Simulation summary

- trigonal LaTiNi2Ge2 (P-3m1, trigonal): r²SCAN average volume per atom 17 A^3/atom
- Re2GaC (P63/mmc), at 5 GPa: CHGNet 0.3.0 (machine-learned potential) average volume per atom 12 A^3/atom
- orthorhombic CuIrNiAl (Pmmm, orthorhombic): MS-B86bl average volume per atom 12 A^3/atom
- LaAuSbBi (Pmm2): PBEsol average volume per atom 26 A^3/atom
- rhombohedral CH6BF4N3 (R3m, rhombohedral), at 3 GPa: HSE06+D3 (remark: doubtful: the pseudopotential, basis or grid may have caused an error) average volume per atom 8 A^3/atom; vs lab value: CH6BF4N3 (R3m) at ambient pressure: volume = 9.73 Å³/atom (diffraction)
- tetragonal TaTi4W5 (P4/mmm, tetragonal): optPBE-vdW average volume per atom 16 A^3/atom
- tetragonal W2FeB2 (P4/mbm, tetragonal), +1% uniaxial strain along [001]: TPSS average volume per atom 10 A^3/atom
- L10 PdFe (P4/mmm, tetragonal): PBEsol (remark: not the ground state) average volume per atom 13 A^3/atom
- tetragonal TaAgCu (P4/nmm, tetragonal): r²SCAN average volume per atom 16 A^3/atom
- monoclinic ordered InAs0.5Sb0.5 (Cm, monoclinic): r²SCAN average volume per atom 32 A^3/atom
- Ni5CuIn9 (P31m): HSE06 average volume per atom 18 A^3/atom
- FeCo7 (Pmmm): EAM (force field) average volume per atom 11 A^3/atom
- monoclinic V2ReS6 (Cm, monoclinic), +0.75% uniaxial strain along [010]: rVV10 average volume per atom 18 A^3/atom
- trigonal KYZnCl6 (P312, trigonal): BEEF-vdW average volume per atom 30 A^3/atom
- stannite Cu2HgGeS4 (I-42m, tetragonal), -1% biaxial strain in the (100) plane: HSE06 average volume per atom 20 A^3/atom; vs lab value: unstrained Cu2HgGeS4 (I-42m): volume = 19.84 Å³/atom (diffraction)
- monoclinic AuCuO (P2_1/m, monoclinic): r²SCAN average volume per atom 15 A^3/atom
- trigonal PbNi2F6 (P-31m, trigonal): r²SCAN average volume per atom 14 A^3/atom
- MgMnCoPt (P-42m), +2% biaxial strain in the (100) plane: r²SCAN average volume per atom 14 A^3/atom
- tetragonal Sc5Sb4Se (I4/m, tetragonal): PBEsol average volume per atom 24 A^3/atom
- orthorhombic ordered HfS1.5Se0.5 (Fmm2, orthorhombic), at 12 GPa: r2SCAN+D3(BJ) average volume per atom 17 A^3/atom
- In4SnC2Se (P-6m2): PET-OMat-S (machine-learned potential) average volume per atom 20 A^3/atom
- monoclinic Al5BNP3As2 (Pm, monoclinic), +2% biaxial strain in the (100) plane: r²SCAN average volume per atom 18 A^3/atom
- triclinic As2S3 (P-1, triclinic): HSE06+D3 average volume per atom 26 A^3/atom; vs lab value: volume = 24.42 Å³/atom (diffraction)
- TaAs2 (C2/m), -1% biaxial strain in the (001) plane: MS-B86bl average volume per atom 18 A^3/atom
- orthorhombic Mn3B4 (Immm, orthorhombic), at 4 GPa: SevenNet-l3i5 (machine-learned potential) average volume per atom 8 A^3/atom; vs lab value: Mn3B4 (Immm) at ambient pressure: volume = 8.24 Å³/atom (diffraction)
- rhombohedral RbPbCl3 (R-3c, rhombohedral): PBEsol average volume per atom 33 A^3/atom
- hexagonal Y2SnN (P6_3/mmc, hexagonal): PET-MAD-S 1.6 (machine-learned potential) average volume per atom 21 A^3/atom
- cubic MnAl (Pm-3m, cubic): WC average volume per atom 12 A^3/atom
- tetragonal Sc2NiGa (P4/mmm, tetragonal): PBEsol average volume per atom 17 A^3/atom
- monoclinic ordered Ba0.25Ca0.75GeO3 (Pm, monoclinic), -3.6% biaxial strain in the (100) plane: PBEsol average volume per atom 10 A^3/atom
- FeCoPd6 (P4/mmm): r²SCAN average volume per atom 14 A^3/atom
- rhombohedral Mg2PbHg4S7 (R3m, rhombohedral): HSE06 average volume per atom 26 A^3/atom